Compound; Symmetry; System; experiment; Functional; Result
Na2ZnO2; P21/c; -; -; r2SCAN meta-GGA; "volumetric mass density 3.78 g/cm^3; ΔE vs. competing phases 9 meV atom⁻¹; E_coh per atom 3.39 eV/atom"
RbKMnCl5; Pmmm; double counting: following, kelvin: 600; -; PBEsol+DMFT at 600 K; relative spectral weight of the magnetic ions at the poorer edge of that gap 45 %
YMn3CoB; P6/mmm; -; -; r2SCAN meta-GGA; mean atomic volume 14.2 A^3/atom
RbMnS2; C2/c; kelvin: 600; -; PBEsol+DMFT at 600 K, paramagnetic; "paramagnetic bandgap E_g calculated with DMFT 0.0 eV; largest long-lived local moment along one axis in paramagnetic DMFT 3.8 μ_B; largest instantaneous local magnetic moment along one axis from DMFT 3.99 μ_B"
Cs3Cu3Sb2; P-3m1; -; -; HSEsol; mean atomic volume 41.1 A^3/atom
Mn2SbI; P4mm; -; -; r2SCAN+rVV10; enthalpy of formation -0.18 eV/atom
Ti6O11; Imm2; -; -; r2SCAN+U; net spin moment 0.00 Bohr magnetons per atom
Cs2AgBiBr6; Fm-3m; -; -; DFT (PBE); enthalpy of formation -1.15 eV/atom
CeIr2; Fd-3m; non-spin-polarized; -; DFT (PBE); "volumetric mass density 15.73 g/cm^3; E_coh per atom 7.12 eV/atom; Fermi-level density of states 1.82 per eV per atom"
PtBrCl; R-3m; -; -; r2SCAN+rVV10; net spin moment 0.00 Bohr magnetons per atom
Co8H; Cmmm; -; -; r2SCAN meta-GGA; "volumetric mass density 8.81 g/cm^3; E_coh per atom 4.42 eV/atom; Fermi-level density of states 0.621 per eV per atom"
Al2O3; Cmc21; -; Al2O3 (R-3c): volume = 8.49 Å³/atom (diffraction); r2SCAN meta-GGA; mean atomic volume 13.1 A^3/atom
NaFe11O16; Cm; -; -; r2SCAN+U; enthalpy of formation -1.65 eV/atom
Ca2MnCuSi2; P4/nmm; -; -; r2SCAN meta-GGA; net spin moment 0.00 Bohr magnetons per atom
C1b MnPtSn; -; -; ordered moment = 3.52 μB (cubic half-Heusler, for Mn, 2 K, powder neutron diffraction), saturation moment per atom = 1.17 μB (C1b); r2SCAN+rVV10; "maximum local magnetic moment 4.05 μ_B; saturation magnetisation μ_0M_s 0.78 T; absolute spin polarisation at the Fermi level 26 %; E(lowest non-FM order) − E(FM) 10 meV per magnetic atom"
Ti2TaO6Br; Cmcm; -; -; r2SCAN+rVV10; "energy separation to the next band at the valence band maximum 0.39 eV; smallest energy separation to the next band among states near the valence band maximum 0.00 eV"